Crystal & Symmetry & System & Functional & Remark & Result & lab value \\
\hline
Al1 Co1 Ge1 & P4$_{2}$/mmc, #131 & - & r2SCAN & - & volumetric mass density 6.093 g/cc; mean distance to the closest neighbouring atom 2.412 Å & - \\
Ga2 Hf1 Mg1 O6 & R3, #146 & - & HSE06 & - & m$_{e}$* 0.38 m₀ & - \\
As1 Bi1 Lu2 & P4/nmm, #129 & - & MACE-MPA-0 (machine-learned potential) & - & frequency of the lowest Γ-point optical mode (negative values denote imaginary frequencies) -27.65 1/cm & - \\
Al2 C3 Zr2 & C2/m, #12 & - & r2SCAN & - & enthalpy of formation -0.51 eV/atom & - \\
Fe$_{2}$AlB$_{2}$ MAB phase & - & +1.6% biaxial strain in the (001) plane & PBEsol & - & maximum distance from Al to its first-shell neighbors 2.307 Å; strain along the (001) plane normal -1.344 % & - \\
ordered Mo$_{0.25}$W$_{0.75}$Te$_{2}$ & Imm2, #44 & - & r2SCAN+rVV10 & - & cell volume per atom 25.8 Å³/atom & - \\
ordered FrNa$_{0.5}$Li$_{0.5}$Se & P$\bar{4}$m2, #115 & - & PET-MAD-S 1.6 (machine-learned potential) & - & cell volume per atom 32.8 Å³/atom & - \\
Cr1 Fe4 V5 & P4/mmm, #123 & - & SevenNet-l3i5 (machine-learned potential) & - & cell volume per atom 12.3 Å³/atom & - \\
Ir4 Mn1 Nb5 & P4/mmm, #123 & - & PBEsol & - & mean density of states in a window of roughly ±0.2 eV centred on E$_{F}$ 0.789 states/eV per atom & - \\
CO2 & Pnma & at 4 GPa & PET-MAD-S 1.6+D3(BJ) (machine-learned potential) & - & cell volume per atom 11.4 Å³/atom & CO2 (Pa-3) at ambient pressure: volume = 14.82 Å³/atom (150 K, diffraction) \\
TiNb3CN3 & P3m1 & - & PET-OMAD-S (machine-learned potential) & - & frequency of the lowest Γ-point optical mode (negative values denote imaginary frequencies) 110.7 1/cm & - \\
Cr1 Se4 Ta2 & C2/m, #12 & - & BEEF-vdW & - & mean density of states in a window of roughly ±0.2 eV centred on E$_{F}$ 0.484 states/eV per atom; spin polarisation near the Fermi level 38.42 %; maximum local spin moment 3.187 Bohr magnetons & - \\
C$_{22}$H$_{12}$S$_{2}$ & P2$_{1}$, #4 & - & rVV10 & - & directional harmonic mean hole mass ⟨1/m$_{h}$*⟩⁻¹ 1.559 m₀ & - \\
Pt1 Rh1 W6 & P4/mmm, #123 & at 1.5 GPa & r2SCAN & - & length of lattice vector a 3.955 Å; lattice parameter c 7.910 Å; volumetric mass density 18.80 g/cc; mean distance to the closest neighbouring atom 2.790 Å; min. Pt–1NN distance 2.797 Å; maximum distance from Pt to its first-shell neighbors 2.806 Å & - \\
Ca1 S3 Sn2 & I4/mmm, #139 & - & r2SCAN & - & cell volume per atom 24.3 Å³/atom & - \\
Ag3 Ta2 & I4/mmm, #139 & - & MACE-MPA-0 (machine-learned potential) & - & cell volume per atom 17.6 Å³/atom & - \\
Ag1 Al1 Ba1 F6 & P312, #149 & - & HSEsol & - & calculated band gap 4.94 eV & - \\
Ag2 S2 Sr1 & I4/mmm, #139 & - & PET-OMAD-S (machine-learned potential) & - & frequency of the lowest Γ-point optical mode (negative values denote imaginary frequencies) 44.52 1/cm & - \\
NbSnPtS6 & P3m1 & at 4 GPa & r2SCAN+rVV10 & - & ΔV/V$_{0}$ -8.043 % & - \\
Lu2ZnNi2 & Immm & -1.5% uniaxial strain along [100] & r2SCAN & - & maximum distance from Lu to its first-shell neighbors 3.422 Å; mean ε$_{trans}$ 0.571 % & - \\
Be4 Cs1 P3 & P4/mmm, #123 & - & HSE06 & doubtful: it includes the strain energy of another functional's geometry & enthalpy of formation -0.43 eV/atom & - \\
Co5 Nb1 Ti4 & P4/mmm, #123 & - & WC & - & magnetic moment per atom 0.16 μB/atom & - \\
Hf2 S1 & P6$_{3}$/mmc, #194 & -2.4% uniaxial strain along [1-100] & LDA & doubtful & mean density of states in a window of roughly ±0.2 eV centred on E$_{F}$ 0.504 states/eV per atom & - \\
Ag1 Br2 Fe1 I2 & C2, #5 & - & r2SCAN+rVV10 & doubtful: it includes the strain energy of another functional's geometry & enthalpy of formation -0.66 eV/atom & - \\
C$_{4}$H$_{9}$NO$_{4}$Se & Pc, #7 & at 1.5 GPa & LDA & - & calculated band gap 3.49 eV & - \\
KCdCO3F & P-6m2 & - & PBEsol & - & enthalpy of formation -1.78 eV/atom & - \\
Cr2 La1 Si2 & I4/mmm, #139 & +0.8% uniaxial strain along [110] & r2SCAN & - & cell volume per atom 18.8 Å³/atom & - \\
Al2 Ga5 P3 Sb4 & R3m, #160 & +3% biaxial strain in the (0001) plane, other dimensions held & PBEsol & - & E$_{strained}$ − E$_{unstrained}$ 19.13 meV/atom; mean in-plane normal stress in the tension-positive convention 3.933 GPa & - \\
O8 Si1 Ti2 Zr1 & P422, #89 & - & PBEsol & - & E$_{onset}$ (α = 10 μm⁻¹) 3.096 eV; reflectance at 589 nm 23.12 %; refractive index at a wavelength of 589 nm 2.843; extinction coefficient k at 589 nm 0.153; refractive index at a wavelength of 193 nm 2.389; extinction coefficient k at 193 nm 1.905 & - \\
Cu2ZnSnS3Se & Cc & +1% biaxial strain in the (001) plane & PET-MAD-S 1.6 (machine-learned potential) & - & E$_{strained}$ − E$_{unstrained}$ 1.248 meV/atom; mean in-plane normal stress in the tension-positive convention 1.008 GPa & - \\
ordered Zr$_{0.5}$Ti$_{0.5}$S$_{2}$ & P2/m, #10 & +3% biaxial strain in the (100) plane & MACE-MPA-0+D3(BJ) (machine-learned potential) & - & cell volume per atom 21.5 Å³/atom & - \\
Na2Ga2SeTe3 & Fmm2 & - & LDA & - & calculated band gap 0.31 eV & - \\